compound & symmetry & system & theory & remark & result & measured \\
\hline
ScCu$_2$Al$_3$ & P6/mmm, hexagonal & - & r²SCAN & - & density of electronic states g(E) within roughly 0.2 eV on either side of the Fermi level 0.263 states/eV per atom & - \\
La$_3$SnN$_2$ & I4/mmm, tetragonal & pressure: 1 GPa & r²SCAN & - & density of electronic states g(E) within roughly 0.2 eV on either side of the Fermi level 0.496 states/eV per atom & - \\
D022 VAl3 & I4/mmm & +3.6% shear strain between [100] and [001] & HSE & - & density of electronic states g(E) within roughly 0.2 eV on either side of the Fermi level 0.114 states/eV per atom; strain energy E$_s$ 6.652 meV/atom; τ 4.111 GPa & - \\
SrAg$_2$Si$_2$ & I4/mmm, tetragonal & -1% equibiaxial strain in (001) & GGA-PBEsol & - & density of electronic states g(E) within roughly 0.2 eV on either side of the Fermi level 0.285 states/eV per atom; strain energy E$_s$ 1.551 meV/atom; average in-plane stress (σ$_{xx}$ + σ$_{yy}$)/2 (tensile > 0) -1.268 GPa & - \\
Sr2Ga2Bi & Cmmm & +3% biaxial strain in the (001) plane & r²SCAN & - & density of electronic states g(E) within roughly 0.2 eV on either side of the Fermi level 0.541 states/eV per atom; strain energy E$_s$ 12.12 meV/atom; average in-plane stress (σ$_{xx}$ + σ$_{yy}$)/2 (tensile > 0) 1.871 GPa & - \\
Pt$_5$Ag & P4/mmm, tetragonal & - & HSE & - & density of electronic states g(E) within roughly 0.2 eV on either side of the Fermi level 0.900 states/eV per atom & - \\
Fe2B & I4/mcm & -2.4% biaxial strain in the (001) plane & r2SCAN+rVV10 & - & density of electronic states g(E) within roughly 0.2 eV on either side of the Fermi level 0.429 states/eV per atom; spin polarisation near the Fermi level -34.53 %; largest on-site spin moment 2.390 μB & unstrained Fe2B (tetragonal CuAl2-type, I4/mcm): ordered moment 1.9 μB (for Fe) \\
Ti$_6$CoBi & Pm$\bar{3}$, cubic & pressure: 6 GPa & GGA-PBEsol & doubtful: the average over energy may be far from the value at the Fermi level itself, and can even change the other way & density of electronic states g(E) within roughly 0.2 eV on either side of the Fermi level 1.140 states/eV per atom & - \\
awaruite (Ni$_3$Fe) & - & +1.5% equibiaxial strain in (111) & rMS-RPBEl & - & density of electronic states g(E) within roughly 0.2 eV on either side of the Fermi level 0.647 states/eV per atom; mean Fermi velocity ⟨v$_F$⟩ 3.642 10⁵ m/s; spin polarisation near the Fermi level -57.75 %; largest on-site spin moment 3.090 μB; strain energy E$_s$ 5.809 meV/atom; average in-plane stress (σ$_{xx}$ + σ$_{yy}$)/2 (tensile > 0) 6.177 GPa & unstrained Ni3Fe (Pm-3m): ordered moment 2.75 μB (for Fe, neutron diffraction) \\
Cu$_2$Bi & P6$_3$/mmc, hexagonal & lattice fixed to that of Cu$_2$In & r²SCAN & - & density of electronic states g(E) within roughly 0.2 eV on either side of the Fermi level 0.319 states/eV per atom & - \\
Ti$_2$Sn & P6$_3$/mmc, hexagonal & +2.4% equibiaxial strain in (10$\bar{1}$0) & DFT-LDA & - & density of electronic states g(E) within roughly 0.2 eV on either side of the Fermi level 0.683 states/eV per atom; strain energy E$_s$ 14.31 meV/atom; average in-plane stress (σ$_{xx}$ + σ$_{yy}$)/2 (tensile > 0) 5.190 GPa & - \\
Sc$_3$TiPd$_4$ & I4/mmm, tetragonal & +1% equibiaxial strain in (001) & GGA-PBEsol & - & density of electronic states g(E) within roughly 0.2 eV on either side of the Fermi level 0.953 states/eV per atom; strain energy E$_s$ 0.998 meV/atom; average in-plane stress (σ$_{xx}$ + σ$_{yy}$)/2 (tensile > 0) 1.265 GPa & - \\
Sr$_2$Au$_3$Ag$_4$ & Fmmm, orthorhombic & -1.5% strain applied along the [001] axis & optB88-vdW & - & density of electronic states g(E) within roughly 0.2 eV on either side of the Fermi level 0.341 states/eV per atom & - \\
TaCo$_7$ & Fm$\bar{3}$m, cubic & - & GGA-PBEsol & - & density of electronic states g(E) within roughly 0.2 eV on either side of the Fermi level 1.129 states/eV per atom; spin polarisation near the Fermi level -50.78 %; largest on-site spin moment 1.807 μB & - \\
Mn$_4$VFeSn$_2$N$_2$ & I4/mmm, tetragonal & lattice fixed to that of Mn$_4$VFeGe$_2$N$_2$ & r²SCAN & - & density of electronic states g(E) within roughly 0.2 eV on either side of the Fermi level 0.505 states/eV per atom; spin polarisation near the Fermi level -30.78 %; largest on-site spin moment 1.931 μB & - \\
CNb$_2$ & P$\bar{3}$m1, trigonal & - & LDA+SOC & - & density of electronic states g(E) within roughly 0.2 eV on either side of the Fermi level 0.486 states/eV per atom; mean Fermi velocity ⟨v$_F$⟩ 2.894 10⁵ m/s & - \\
hexagonal dipalladium silicide & - & -3% equibiaxial strain in (11$\bar{2}$0) & HSE & - & density of electronic states g(E) within roughly 0.2 eV on either side of the Fermi level 0.159 states/eV per atom; strain energy E$_s$ 13.46 meV/atom; average in-plane stress (σ$_{xx}$ + σ$_{yy}$)/2 (tensile > 0) -5.220 GPa & - \\
Co$_2$Al$_3$ & P$\bar{3}$m1, trigonal & lattice fixed to that of Co$_2$Ga$_3$ & LDA (VWN) & - & density of electronic states g(E) within roughly 0.2 eV on either side of the Fermi level 0.783 states/eV per atom & - \\
CaYSe$_2$ & P6$_3$/mmc, hexagonal & - & WC & - & density of electronic states g(E) within roughly 0.2 eV on either side of the Fermi level 0.378 states/eV per atom & - \\
Hf$_2$Mo$_2$C$_3$ & R$\bar{3}$m, rhombohedral & - & DFT-LDA & - & density of electronic states g(E) within roughly 0.2 eV on either side of the Fermi level 0.479 states/eV per atom & - \\
Zr$_2$CoNi$_3$Ge$_3$ & Amm2, orthorhombic & biaxially strained by +2% in the (001) plane, cell otherwise fixed & GGA-PBEsol & - & density of electronic states g(E) within roughly 0.2 eV on either side of the Fermi level 0.718 states/eV per atom; strain energy E$_s$ 14.30 meV/atom; average in-plane stress (σ$_{xx}$ + σ$_{yy}$)/2 (tensile > 0) 7.768 GPa & - \\
TiNb$_2$S$_2$Se$_4$ & P3m1, trigonal & - & vdW-DF3-opt1 & - & density of electronic states g(E) within roughly 0.2 eV on either side of the Fermi level 0.827 states/eV per atom & - \\
Fe$_3$Au$_5$CoNi & Pm, monoclinic & lattice fixed to that of Fe$_3$Pt$_5$CoNi & TM & - & density of electronic states g(E) within roughly 0.2 eV on either side of the Fermi level 0.711 states/eV per atom; spin polarisation near the Fermi level -66.62 %; largest on-site spin moment 2.853 μB & - \\
HfNiSi3 & Cmmm & - & DFT-LDA & - & density of electronic states g(E) within roughly 0.2 eV on either side of the Fermi level 0.185 states/eV per atom & - \\
ScRh$_4$Ga$_3$ & R$\bar{3}$m, rhombohedral & - & HISS & - & density of electronic states g(E) within roughly 0.2 eV on either side of the Fermi level 0.181 states/eV per atom & - \\
Co$_4$Ni$_3$ & Cm, monoclinic & - & r²SCAN & - & density of electronic states g(E) within roughly 0.2 eV on either side of the Fermi level 0.890 states/eV per atom; spin polarisation near the Fermi level -67.89 %; largest on-site spin moment 1.927 μB & - \\
BaHfSe$_3$ & P6$_3$/mmc, hexagonal & lattice fixed to that of BaTiSe$_3$ & optPBE-vdW & doubtful & density of electronic states g(E) within roughly 0.2 eV on either side of the Fermi level 0.239 states/eV per atom & - \\
V$_5$Pd & C2/m, monoclinic & biaxially strained by -2.25% in the (001) plane, cell otherwise fixed & HSE & - & density of electronic states g(E) within roughly 0.2 eV on either side of the Fermi level 0.519 states/eV per atom; strain energy E$_s$ 20.99 meV/atom; average in-plane stress (σ$_{xx}$ + σ$_{yy}$)/2 (tensile > 0) -12.10 GPa & - \\
UCo$_4$Sn & F$\bar{4}$3m, cubic & +1% strain applied along the [111] axis & HISS & - & density of electronic states g(E) within roughly 0.2 eV on either side of the Fermi level 0.472 states/eV per atom; strain energy E$_s$ 0.978 meV/atom; uniaxial tensile stress (negative in compression) 2.349 GPa & - \\
B11 TiAu & - & -1% equibiaxial strain in (001) & LDA+SOC & - & density of electronic states g(E) within roughly 0.2 eV on either side of the Fermi level 0.527 states/eV per atom; mean Fermi velocity ⟨v$_F$⟩ 3.925 10⁵ m/s & - \\
V$_6$Ga$_2$C & I4/mmm, tetragonal & - & GGA-PBEsol & doubtful: the cell's symmetry or starting geometry may have kept it from a lower structure & density of electronic states g(E) within roughly 0.2 eV on either side of the Fermi level 0.841 states/eV per atom & - \\
Co & Im-3m & - & r²SCAN & - & density of electronic states g(E) within roughly 0.2 eV on either side of the Fermi level 0.932 states/eV per atom; mean Fermi velocity ⟨v$_F$⟩ 5.019 10⁵ m/s; spin polarisation near the Fermi level -71.61 %; largest on-site spin moment 2.035 μB; energy relative to the Pm$\bar{3}$n phase -93.79 meV/atom & Co (Im-3m): ordered moment 1.7 μB (film, for Co) \\